DFT results

Calculations on CsAgZnSe2 in Cmme with MACE-MPA-0 (machine-learned potential) yield a shear modulus (VRH average) of 7.45 GPa, a Young's modulus (Voigt–Reuss–Hill average) of 19.54 GPa, an isotropic Poisson ratio (VRH) of 0.311, a longitudinal sound speed in the polycrystalline material of 2.332 km/s, a transverse acoustic velocity vT in polycrystalline form of 1.220 km/s and a Debye temperature from elastic constants of 129.6 K.

Calculations on MgSc2S4 thiospinel (uniaxial strain ε = -1.5% along [001]) with DFT-PBEsol yield a theoretical energy band gap of 1.43 eV. In the lab, unstrained MgSc2S4 (Fd-3m) shows a band gap of 3.0 eV (powder, 300 K, optical).

Calculations on Pd2Ni13 in P-1 (lattice fixed to that of Pd2Cu13) with hybrid DFT (HSE06) yield a theoretical energy band gap of 0.00 eV.

With PET-OMat-S (machine-learned potential), we obtain for ordered In0.75Ga0.25P in Amm2 (biaxially strained by +2.25% in the (001) plane, cell otherwise fixed) (remark: without LO-TO splitting) a maximum zone-center phonon frequency (no LO-TO splitting) of 306 cm⁻¹.

With PBEsol+DMFT, we obtain for HfNbCS in P63mc a largest persistent d-electron local moment in the paramagnet of 0.106 μB, a max. d-shell μ_inst of 1.683 μB and an effective mass enhancement of 1.073.

With DFT-PBEsol, we obtain for MgZn5S3Te3 in P3m1 (+1.5% uniaxial strain along [11-20]) a volume per atom of 24.2 A^3/atom.

Calculations on KBe2BO3F2 in R32 (geometry optimized from trigonal R32) with hybrid DFT (HSE06) yield a theoretical smallest direct gap of 8.201 eV. Experimentally, it has an optical gap of 9.7 eV (7 K, lowest).

With BEEF-vdW, we obtain for PtPd2Te3Se3 in P3m1 (remark: doubtful: it includes the strain energy of another functional's geometry) a formation enthalpy of -0.27 eV atom⁻¹.